Computed values

1. MoWS$_4$ (P-6m2), pressure: 2 GPa: MACE-MPA-0+D3(BJ) (machine-learned potential) atomic volume 17.3 Å3/atom
2. Cd$_2$SSe (P4/mmm): DFT (r2SCAN) (remark: doubtful: so small a gap may close between the k-points) computed band gap 0.03 eV
3. Ni$_2$VHf (P4/mmm): DFT (r2SCAN) N(E$_F$) 1.231 states/eV per atom, mean Fermi velocity ⟨v$_F$⟩ 2.686 10⁵ m/s
4. HgMg$_5$ (P2/m): PET-OMat-S (machine-learned potential) softest optical mode frequency at q = 0 (negative if unstable) 23.84 cm-1
5. GaIn$_3$O$_6$ (R3), [11-20]–[0001] shear strain: +3%: DFT (PBE) average nearest-neighbor distance 2.071 angstrom, minimum distance from Ga to its nearest neighbors 1.989 angstrom, largest Ga–ligand distance in the first coordination shell 2.157 angstrom
6. fluorite-type CoSi$_2$ (Fm-3m), [001]–[110] shear strain: +4.5%: GFN1-xTB (tight binding) strain energy 4.934 meV atom⁻¹, τ$_{shear}$ 2.475 GPa
7. CdRh2O4 (Fd-3m): MACE-MPA-0 (machine-learned potential) atomic volume 12.6 Å3/atom
8. Mo (Im-3m), +0.75% biaxial strain in the (001) plane: DFT (PBE) calculated density 10.01 g/cc, average nearest-neighbor distance 2.745 angstrom, minimum distance from Mo to its nearest neighbors 2.745 angstrom, largest Mo–ligand distance in the first coordination shell 2.745 angstrom, ε$_{zz}$ (z normal to the (001) plane) -0.461 %; vs expt.: unstrained Mo (Im-3m): density 10220 kg/m³ (>99% pure)
9. AlNbO4 (Cmmm): HSE06@PBE computed lowest direct band-gap energy E$_{dir}$ 3.390 eV
10. Ge$_3$Si$_3$N$_8$ (Pm), biaxial ε$_∥$ = +1.5%, (001) plane: DFT (r2SCAN) (remark: doubtful) strain energy 6.291 meV atom⁻¹
11. δ-Al3Ni2 (P-3m1), -0.8% uniaxial strain along [0001]: DFT (PBE) lattice constant a 4.048 angstrom, c-axis length 4.867 angstrom, calculated density 4.769 g/cc, average nearest-neighbor distance 2.431 angstrom, minimum distance from Ni to its nearest neighbors 2.429 angstrom, largest Ni–ligand distance in the first coordination shell 2.737 angstrom; vs expt.: unstrained Al3Ni2 (P-3m1): a = 4.036, c = 4.896 Å; unstrained Al3Ni2 (P-3m1): density 4.787 g/cm³ (X-ray)
12. Cu2ZnPbS4 (I-42m): DFT (r2SCAN) calculated density 5.311 g/cc, average nearest-neighbor distance 2.339 angstrom, lattice constant a 5.507 angstrom, c-axis length 10.88 angstrom, d$_{min}$(Pb–any atom) 2.596 angstrom